DFT results

diamond-cubic Ge [Fd-3m], (111) surface, 13.3 Å film, hydrogen-capped by HSE06 → electron affinity 3.88 eV
silicon(IV) oxide, (10-10)-cut slab, about 7 Å thick, with selenium in place of the outermost oxygen by HSE06@PBE → electron affinity 4.28 eV
1T-stannic selenide, free-standing 2D crystal, 1 monolayer by PBE+D3 → electron affinity 5.22 eV [lab value: SnSe2 (P-3m1): electron affinity 5.18 eV (n-type)]
lead monotelluride [No. 225], (110) face, d_slab = 4.5 Å by RPBE → electron affinity 3.17 eV [lab value: PbTe (Fm-3m): electron affinity 4.6 eV (photoemission)]
galena (lead monosulfide), (001) face, d_slab = 17.7 Å by r²SCAN+rVV10 → electron affinity 3.27 eV [lab value: PbS (Fm-3m): electron affinity 4.6 eV (300 K)]
CdZn2O3 [C2], (100) surface, 15.3 Å film by PBE → electron affinity 5.06 eV
Sb2Se3, sheet by PBE → electron affinity 4.93 eV
MoSTe, sheet by PBE+SOC (remark: doubtful) → electron affinity 3.41 eV
GST-124 [No. 160], free-standing 2D crystal, N = 2 layers by r²SCAN+rVV10 (remark: doubtful) → electron affinity 4.15 eV
ordered CdSe0.8Te0.2 [No. 119], (100) face, d_slab = 8.9 Å by TPSS → electron affinity 4.19 eV
aluminium nitride, (10-10) face, d_slab = 13.5 Å by PBE0@PBE → electron affinity 2.25 eV [lab value: AlN (wurtzite, P63mc): electron affinity 1.9 eV (298 K)]
zirconium(IV) silicate [No. 119], (100) face, d_slab = 7.4 Å by PBE → electron affinity 2.62 eV
brookite (titanium(IV) oxide), (010) face, d_slab = 4.6 Å by PBE → electron affinity 4.71 eV [lab value: TiO2 (phase not stated): electron affinity 3.9 eV]
zincblende zinc monosulfide [No. 216], (110) face, d_slab = 3.8 Å by r2SCAN → electron affinity 2.99 eV [lab value: electron affinity 3.8 eV ((110) face, photoemission ionisation energy minus band gap)]
Au2 Cs1 Rb1 Se2 [No. 38], (010) face, d_slab = 3.6 Å by PBE → electron affinity 2.51 eV
Ge1 Se6 Sn2 [No. 162], free-standing 2D crystal, 1 monolayer by HSE06@PBE → electron affinity 5.22 eV